DFT results

## RhLaBa<sub>2</sub>O<sub>6</sub> (Fm-3m), (110) slab, 6.0 Å thick film
HSE06 results
largest single-site spin moment (m<sub>max</sub>): 0.940 μB

## Ga2PAs (P-4m2), neutral Ga-on-As antisite, 32-atom cell
LDA results
largest single-site spin moment (m<sub>max</sub>): 0.000 μB

## cubic TiRb<sub>2</sub>F<sub>6</sub>, substitutional S on the F site, 1 of 24 replaced
r2SCAN results
remark: doubtful: the result may have an error that comes from the set-up or the analysis
largest single-site spin moment (m<sub>max</sub>): 0.595 μB

## Ca4IrO6 (R-3c)
LDA results
largest single-site spin moment (m<sub>max</sub>): 0.557 μB
observed: ordered moment = 0.42 μB (for Ir, taking the moments' arrangement from a calculation, at 4 K, by neutron diffraction, on a powder)